Simulation summary

A 2D slab of ordered ZrTe0.5SSe0.5 was studied in DFT-PBEsol, where its theoretical energy band gap equals 0.00 eV.
Bi2RuScO6 (bismuth ruthenium scandium oxide) (space group R3, No. 146) was studied in rSCAN, where its theoretical energy band gap equals 0.00 eV.
ordered Cd0.5Zn0.5S0.5Se0.5 (space group Cm, No. 8) was studied in SCAN, where its conduction-band effective mass equals 0.13 m₀.
Within PET-MAD-S 1.6 (machine-learned potential), SnC (tin monocarbide) (space group R3m, No. 160) is found to have a cell volume per atom of 16.1 Å³/atom.
ordered In0.75Ga0.25As0.5Sb0.5 (space group R3m, No. 160) (uniaxial strain ∥ [11-20]: -1%) was studied in DFT-PBE, where its cell length c equals 43.83 Å, its ρ_calc equals 5.357 g cm⁻³, its mean distance to the closest neighbouring atom equals 2.687 Å, its d_min(Ga–first shell) equals 2.685 Å, its longest Ga bond length in the first coordination shell equals 2.719 Å and its mean lateral strain ε_lat equals 0.272 %.
SrTiGeO5 (space group P21/c) (+2.4% biaxial strain in the (001) plane) was studied in MACE-MPA-0+D3(BJ) (machine-learned potential), where its cell volume per atom equals 13.3 Å³/atom. As measured, unstrained SrTiGeO5 (P21/c) has a volume of 12.75 Å³/atom (diffraction).
Within mBJ, KMoIn2F6 (space group Fm-3m) is found to have a highest spin moment of any atom of 2.677 μB.
Within SevenNet-l3i5 (machine-learned potential), Sn2TaNb3Ge4Sb2 (space group I4mm) is found to have a bulk modulus B0 of 132 GPa.
Within hybrid DFT (HSE06), a 2D slab of VSn2S6 (vanadium tin sulfide) (ε_biax = +2% in plane) is found to have a highest spin moment of any atom of 1.048 μB.
Within DFT-PBEsol, ZnSiSb2 (space group P4/mmm) (on the lattice of ZnSiBi2) is found to have an average DOS within approximately ±0.2 eV of the Fermi level of 0.514 states/eV per atom.
Within revTPSS, Li2BiNbO6 (lithium bismuth niobium oxide) (space group R-3, No. 148) is found to have a theoretical smallest valence-to-conduction band gap at the same k-point of 1.907 eV.
Co3NiSi4 (cobalt nickel silicide) (space group R3, No. 146) (4 GPa) was studied in DFT-PBE, where its cell volume per atom equals 10.8 Å³/atom.
Within DFT-PBE, B2S2Te (space group I41md) (at 4.5 GPa) is found to have a cell volume per atom of 16.1 Å³/atom.
Fe4O5 (iron oxide) (space group Cmcm, No. 63) was studied in hybrid DFT (HSE06) (remark: not the ground state), where its net magnetic moment μ equals 2.00 μB/atom.
Within SevenNet-l3i5 (machine-learned potential), LiNi2Si (lithium nickel silicide) (space group P6_3/mmc, No. 194) is found to have a wavenumber of the lowest-lying optical phonon at the Brillouin zone centre (negative if imaginary) of 89.34 cm⁻¹.
HgSb3 (mercury antimonide) (space group Pm-3m, No. 221) was studied in SCAN (remark: doubtful), where its average DOS within approximately ±0.2 eV of the Fermi level equals 0.726 states/eV per atom and its Fermi velocity averaged over the Fermi surface equals 5.429 10⁵ m/s.
Within DFT-PBE, TiO2 (titanium(IV) oxide) (space group P3_121, No. 152) is found to have a cell parameter a of 5.751 Å, a cell length c of 6.319 Å, a ρ_calc of 2.198 g cm⁻³, a mean distance to the closest neighbouring atom of 1.821 Å, a d_min(O–first shell) of 1.821 Å and a longest O bond length in the first coordination shell of 1.821 Å. In the lab, TiO2 (tetragonal) shows a density of 4.25 g/cm³ (theoretical (fully dense)).
Within PBE+D3(BJ), Mo2SSe2Te (space group P3m1) (+0.8% biaxial strain in the (0001) plane) is found to have a cell volume per atom of 20.4 Å³/atom.
Within PBE+D3(BJ), Li3AlH6 (space group R-3) (+3% uniaxial strain along [0001], other dimensions held) is found to have a conduction-band effective mass of 0.63 m₀.
Within DFT (LDA), ordered InP0.5As0.5 (space group P-4m2, No. 115) (ε_biax = +0.8% in the (110) plane) is found to have a cell volume per atom of 26.3 Å³/atom.
Within HSE06@PBE, ZnSnO3 (space group R32) (+1.2% biaxial strain in the (0001) plane) is found to have a theoretical energy band gap of 2.64 eV. As measured, ZnSnO3 (phase not stated) has a band gap of 3.5 eV (1e+20 carriers per cm³).
Ta2CSi (space group R-3m, No. 166) was studied in PET-MAD-S 1.6 (machine-learned potential), where its VRH shear modulus G equals 81.72 GPa, its E_VRH equals 216.6 GPa, its single-crystal elastic constant C11 equals 291.7 GPa, its single-crystal elastic constant C12 equals 133.2 GPa, its single-crystal elastic constant C13 equals 169.2 GPa and its single-crystal elastic constant C33 equals 355.4 GPa.
TaWGe2 (space group P4/mmm) was studied in DFT-PBEsol, where its average DOS within approximately ±0.2 eV of the Fermi level equals 0.759 states/eV per atom and its Fermi velocity averaged over the Fermi surface equals 4.908 10⁵ m/s.
Within SCAN, Sn2Pb2CGe3 (space group R3m) is found to have an average DOS within approximately ±0.2 eV of the Fermi level of 0.170 states/eV per atom.